Computed values

With r²SCAN, we obtain for SrSn₂ (No. 12) a cell volume per atom of 33.2 Å³ per atom. Calculations on LaV₂Si₂C (No. 123) with PET-MAD-S 1.6 (machine-learned potential) yield a cell volume per atom of 15.3 Å³ per atom. With PBEsol, we obtain for Ba4Sn2Sb5 (P2/m) a cell volume per atom of 34.4 Å³ per atom. With HSE06+D3, we obtain for hexagonal HgO (+0.75% equibiaxial strain in (101̄0)) a cell volume per atom of 17.4 Å³ per atom. In experiments on unstrained HgO (Imm2), the volume is 16.13 Å³/atom (diffraction). With PET-OMat-S (machine-learned potential), we obtain for InGa4As3Sb2 (R3m) a cell volume per atom of 27.5 Å³ per atom. Calculations on TaAu₃ (No. 59) with vdW-DF2 yield a cell volume per atom of 19.5 Å³ per atom. Calculations on C₈H₂₆Al₂N₄ (No. 2) with r2SCAN+D3(BJ) (remark: doubtful: the cell isn't fully relaxed) yield a cell volume per atom of 8.2 Å³ per atom. With PET-MAD-S 1.6 (machine-learned potential), we obtain for C₁₄H₁₈Br₂At₂N₂ (No. 2) (under 3 GPa) a cell volume per atom of 10.5 Å³ per atom. Calculations on Ta2Nb2Ru5Co (Cm) (Cm order with 80% unlike pairs) with PET-OMat-S (machine-learned potential) yield a cell volume per atom of 15.3 Å³ per atom. Calculations on AlYZn₂ (No. 225) with r²SCAN yield a cell volume per atom of 18.1 Å³ per atom. With r²SCAN, we obtain for rock salt YSe (+1.6% [001] uniaxial strain) a cell volume per atom of 24.2 Å³ per atom. Experimentally, unstrained YSe (Fm-3m) has a volume of 23.19 Å³/atom (diffraction). Calculations on RbPbCl₃ (No. 148) with PET-OMat-S (machine-learned potential) yield a cell volume per atom of 37.7 Å³ per atom. Calculations on In₈O₈Te₃S (No. 123) with MACE-MPA-0 (machine-learned potential) yield a cell volume per atom of 17.4 Å³ per atom. Calculations on Be₂HgZnSeTe₃ (No. 25) with HSE06 yield a cell volume per atom of 25.5 Å³ per atom. With MACE-MPA-0 (machine-learned potential), we obtain for Mg₂CdPbSeTe₃ (No. 6) a cell volume per atom of 36.1 Å³ per atom. Calculations on CaAlBr6 (Fm-3m) with MACE-MPA-0 (machine-learned potential) yield a cell volume per atom of 40.4 Å³ per atom. With HSE06, we obtain for In₄AlP₃Sb₂ (No. 44) a cell volume per atom of 28.0 Å³ per atom. With r²SCAN, we obtain for Sr₂ZrIrO₆ (No. 12) a cell volume per atom of 13.1 Å³ per atom. With r²SCAN, we obtain for HfTiNi2Si2 (Amm2) (-1.5% biaxial strain in the (001) plane) a cell volume per atom of 14.3 Å³ per atom. Calculations on Na₂ThSb₂ (No. 164) with HSE06 yield a cell volume per atom of 31.5 Å³ per atom. With optB86b-vdW, we obtain for NbAl8 (I4/mmm) a cell volume per atom of 16.4 Å³ per atom. Calculations on MnCo₃ (No. 194) with PBEsol yield a cell volume per atom of 10.0 Å³ per atom. With r²SCAN, we obtain for Ni₄BSi (No. 123) a cell volume per atom of 10.7 Å³ per atom. Calculations on CoAuSn₂ (No. 164) with vdW-DF yield a cell volume per atom of 21.2 Å³ per atom. With r²SCAN, we obtain for Nb₂Co₃Ir (No. 166) a cell volume per atom of 13.3 Å³ per atom. With MEAM (force field), we obtain for Co3Ni4 (I4/mmm) (at 6 GPa) a cell volume per atom of 10.7 Å³ per atom. With PBEsol, we obtain for MnGe2SSe2 (Imm2) a cell volume per atom of 19.8 Å³ per atom. With r2SCAN+D4, we obtain for K₂SeCl₂Br₄ (No. 87) a cell volume per atom of 29.8 Å³ per atom. With r²SCAN, we obtain for Li3Ag2Cu (Amm2) a cell volume per atom of 15.2 Å³ per atom. With PBEsol, we obtain for V₃AlN₂ (No. 194) a cell volume per atom of 10.5 Å³ per atom. With PBEsol, we obtain for LuHO₂ (No. 11) a cell volume per atom of 10.2 Å³ per atom. With PBEsol, we obtain for HfZr2N (Immm) a cell volume per atom of 17.6 Å³ per atom.